HgSnTeO6 (P-31c) by HSE => calculated minimum vertical gap between the valence and conduction bands 2.14 eV
Ca₃MoO₆ (P2₁/c) by HSE => calculated minimum vertical gap between the valence and conduction bands 4.12 eV, calculated energy gap including spin-orbit interaction 3.89 eV, theoretical density 4.06 g/cm³, energy above the convex hull of competing phases 21 meV/atom
antimony trifluoride (SbF₃) (Ama2) by HSE => calculated minimum vertical gap between the valence and conduction bands 6.11 eV
enargite Cu₃AsS₄ by r2SCAN+rVV10 => calculated minimum vertical gap between the valence and conduction bands 0.18 eV; vs observed: smallest direct gap 1.44 eV (optical and photocurrent spectra)